Sr2MgTeO6 (C2/m) by hybrid DFT (HSE06) -> lattice parameter along the a axis 9.685 Å, b 5.592 Å, lattice parameter c 5.622 Å, ρ_calc 5.663 g/cm³, mean nearest-neighbour distance 2.057 Å, lattice angle β of the conventional cell 125.4 degrees
Rh2O3(II)-type Ga2O3, -2% uniaxial strain along [001] by hybrid DFT (HSE06) -> lattice parameter along the a axis 7.427 Å, b 5.000 Å, lattice parameter c 5.003 Å, ρ_calc 6.701 g/cm³, mean nearest-neighbour distance 1.924 Å, shortest center-to-vertex distance in the O coordination polyhedron 1.913 Å [measured: unstrained Ga2O3 (alpha, R-3c): density = 6.44 g/cm³]
Sn2GeSi (C2), +1.2% uniaxial strain along [100] by DFT (r2SCAN) -> lattice parameter along the a axis 8.692 Å, b 8.588 Å, lattice parameter c 7.341 Å, ρ_calc 5.041 g/cm³, mean nearest-neighbour distance 2.512 Å, shortest center-to-vertex distance in the Si coordination polyhedron 2.384 Å
La4Lu (R-3m), at 2 GPa by DFT (r2SCAN) -> lattice parameter along the a axis 3.609 Å, lattice parameter c 43.98 Å, ρ_calc 7.338 g/cm³, mean nearest-neighbour distance 3.545 Å, average Lu-site bond length (12 nearest neighbors) 3.556 Å
Zr3S3Se2Te (P3m1) by r2SCAN+rVV10 -> lattice parameter along the a axis 3.756 Å, lattice parameter c 18.44 Å, ρ_calc 4.833 g/cm³, mean nearest-neighbour distance 2.644 Å
TiNbAu (P4/nmm), at 4 GPa by DFT (r2SCAN) -> lattice parameter along the a axis 3.309 Å, lattice parameter c 9.220 Å, ρ_calc 11.11 g/cm³, mean nearest-neighbour distance 2.743 Å, shortest center-to-vertex distance in the Nb coordination polyhedron 2.780 Å, d_max from Nb to its first coordination shell 3.309 Å
Cu3PSe4 (I-42m) by DFT (r2SCAN) -> lattice parameter along the a axis 5.497 Å, lattice parameter c 10.83 Å, ρ_calc 5.457 g/cm³, mean nearest-neighbour distance 2.329 Å
Ru2As3Bi (Pm) by DFT (r2SCAN) -> lattice parameter along the a axis 5.631 Å, b 3.101 Å, lattice parameter c 6.415 Å, ρ_calc 9.431 g/cm³, mean nearest-neighbour distance 2.488 Å, avg. distance from Bi to its 4 NNs 2.697 Å
ScAl5N6 (P-4m2), +1.6% biaxial strain in the (110) plane by DFT (r2SCAN) -> lattice parameter along the a axis 3.139 Å, lattice parameter c 13.62 Å, ρ_calc 3.267 g/cm³, mean nearest-neighbour distance 1.925 Å, shortest center-to-vertex distance in the Al coordination polyhedron 1.910 Å, d_max from Al to its first coordination shell 1.913 Å
HfRuRhIn (F-43m) by DFT (r2SCAN) -> lattice parameter along the a axis 6.417 Å, ρ_calc 12.50 g/cm³, mean nearest-neighbour distance 2.779 Å
LiSr2CuO4 (P4/mmm) by hybrid DFT (HSE06) -> lattice parameter along the a axis 5.531 Å, lattice parameter c 3.419 Å, ρ_calc 4.918 g/cm³, mean nearest-neighbour distance 2.063 Å, avg. distance from Sr to its 8 NNs 2.599 Å
Sc2InAl2N5 (C2/m) by DFT (r2SCAN) -> lattice parameter along the a axis 10.15 Å, b 3.107 Å, lattice parameter c 7.624 Å, ρ_calc 5.223 g/cm³, mean nearest-neighbour distance 2.095 Å, lattice angle β of the conventional cell 119.6 degrees
Cs2SrPb2Se4 (C2/m), -0.5% biaxial strain in the (001) plane by DFT (r2SCAN) -> lattice parameter along the a axis 18.99 Å, b 4.336 Å, lattice parameter c 9.101 Å, ρ_calc 5.421 g/cm³, mean nearest-neighbour distance 2.992 Å, shortest center-to-vertex distance in the Cs coordination polyhedron 3.596 Å
Ir3Au (R-3m) by DFT (r2SCAN) -> lattice parameter along the a axis 2.757 Å, lattice parameter c 27.28 Å, ρ_calc 21.46 g/cm³, mean nearest-neighbour distance 2.697 Å, shortest center-to-vertex distance in the Ir coordination polyhedron 2.677 Å, d_max from Ir to its first coordination shell 2.874 Å
γ-TaNO, -1.2% biaxial strain in the (100) plane by DFT (r2SCAN) -> lattice parameter along the a axis 13.17 Å, b 3.811 Å, lattice parameter c 6.641 Å, ρ_calc 8.783 g/cm³, mean nearest-neighbour distance 1.935 Å, shortest center-to-vertex distance in the N coordination polyhedron 1.917 Å [measured: TaNO (C2/m): a = 12.931, b = 3.874, c = 6.698 Å (powder X-ray diffraction, on the paper's own axes)]
InGaAl3N5 (R3m) by DFT (r2SCAN) -> lattice parameter along the a axis 3.188 Å, lattice parameter c 39.51 Å, ρ_calc 4.806 g/cm³, mean nearest-neighbour distance 1.917 Å
In3NAsSb (P3m1) by DFT (r2SCAN) -> lattice parameter along the a axis 4.130 Å, lattice parameter c 10.49 Å, ρ_calc 5.951 g/cm³, mean nearest-neighbour distance 2.447 Å, shortest center-to-vertex distance in the In coordination polyhedron 2.162 Å, d_max from In to its first coordination shell 2.740 Å
CaTiO3 (R-3) by DFT (r2SCAN) -> lattice parameter along the a axis 5.285 Å, lattice parameter c 15.01 Å, ρ_calc 3.731 g/cm³, mean nearest-neighbour distance 1.960 Å, avg. distance from Ca to its 6 NNs 2.348 Å [measured: CaTiO3 (perovskite, Pnma): density = 4 g/cm³ (specific gravity)]
tetragonal PbTiO3, +3% biaxial strain in the (110) plane by DFT (r2SCAN) -> lattice parameter along the a axis 3.901 Å, ρ_calc 7.377 g/cm³, mean nearest-neighbour distance 1.997 Å, shortest center-to-vertex distance in the Pb coordination polyhedron 2.490 Å, d_max from Pb to its first coordination shell 2.915 Å, strain perpendicular to the (110) plane -1.344 % [measured: unstrained PbTiO3 (P4mm): density = 7.9 g/cm³ (single crystal); unstrained PbTiO3 (tetragonal perovskite type, P4mm): a = 3.896, c = 4.136 Å]
NbTi3Sb2P2 (P3m1), -1.5% uniaxial strain along [0001] by DFT (r2SCAN) -> lattice parameter along the a axis 3.676 Å, lattice parameter c 12.38 Å, ρ_calc 6.212 g/cm³, mean nearest-neighbour distance 2.539 Å, shortest center-to-vertex distance in the P coordination polyhedron 2.428 Å, d_max from P to its first coordination shell 2.482 Å
N (C2/c), -2% uniaxial strain along [001] by rev-vdW-DF2 -> lattice parameter along the a axis 6.218 Å, b 4.147 Å, lattice parameter c 6.846 Å, ρ_calc 1.106 g/cm³, mean nearest-neighbour distance 1.108 Å, shortest center-to-vertex distance in the N coordination polyhedron 1.108 Å [measured: unstrained N2 (face-centred cubic, Pa-3): density = 1.026 g/cm³ (single crystal)]
HfTi5C3N3 (P4mm) by DFT (r2SCAN) -> lattice parameter along the a axis 3.080 Å, lattice parameter c 12.96 Å, ρ_calc 6.699 g/cm³, mean nearest-neighbour distance 2.119 Å
Hf2BTe (R-3m) by DFT (r2SCAN) -> lattice parameter along the a axis 3.626 Å, lattice parameter c 19.93 Å, ρ_calc 10.88 g/cm³, mean nearest-neighbour distance 2.555 Å
Sn3Ge2SiN8 (R3m), at 1.5 GPa by DFT (r2SCAN) -> lattice parameter along the a axis 6.043 Å, lattice parameter c 14.77 Å, ρ_calc 6.840 g/cm³, mean nearest-neighbour distance 1.924 Å, shortest center-to-vertex distance in the N coordination polyhedron 1.779 Å, d_max from N to its first coordination shell 2.139 Å
Al2WO6 (P-31m) by DFT (r2SCAN) -> lattice parameter along the a axis 4.755 Å, lattice parameter c 4.274 Å, ρ_calc 6.623 g/cm³, mean nearest-neighbour distance 1.897 Å, shortest center-to-vertex distance in the W coordination polyhedron 1.926 Å, d_max from W to its first coordination shell 1.926 Å
Mg6GeO8 (Fm-3m) by DFT (r2SCAN) -> lattice parameter along the a axis 8.386 Å, ρ_calc 3.901 g/cm³, mean nearest-neighbour distance 2.008 Å, avg. distance from Mg to its 6 NNs 2.102 Å
MgCdSSe (P4/mmm) by DFT (r2SCAN) -> lattice parameter along the a axis 3.880 Å, lattice parameter c 5.474 Å, ρ_calc 4.991 g/cm³, mean nearest-neighbour distance 2.737 Å
Al5P2As2Sb (Imm2), at 6 GPa by DFT (r2SCAN) -> lattice parameter along the a axis 3.940 Å, b 3.941 Å, lattice parameter c 27.76 Å, ρ_calc 3.609 g/cm³, mean nearest-neighbour distance 2.392 Å, shortest center-to-vertex distance in the P coordination polyhedron 2.349 Å
LaRuNAs (P4/nmm) by DFT (r2SCAN) -> lattice parameter along the a axis 4.079 Å, lattice parameter c 8.316 Å, ρ_calc 7.892 g/cm³, mean nearest-neighbour distance 2.130 Å
Mg2NbPd3 (P4/mmm) by DFT (r2SCAN) -> lattice parameter along the a axis 2.943 Å, lattice parameter c 10.90 Å, ρ_calc 8.101 g/cm³, mean nearest-neighbour distance 2.746 Å, shortest center-to-vertex distance in the Mg coordination polyhedron 2.725 Å, d_max from Mg to its first coordination shell 2.943 Å
Sb2Se5 (Fdd2) by DFT-PBEsol -> lattice parameter along the a axis 13.36 Å, b 30.06 Å, lattice parameter c 5.335 Å, ρ_calc 3.957 g/cm³, mean nearest-neighbour distance 2.500 Å
TiNbO4 (I-4m2) by DFT-PBEsol -> lattice parameter along the a axis 3.901 Å, lattice parameter c 9.568 Å, ρ_calc 4.670 g/cm³, mean nearest-neighbour distance 1.987 Å, shortest center-to-vertex distance in the Ti coordination polyhedron 1.987 Å, d_max from Ti to its first coordination shell 2.009 Å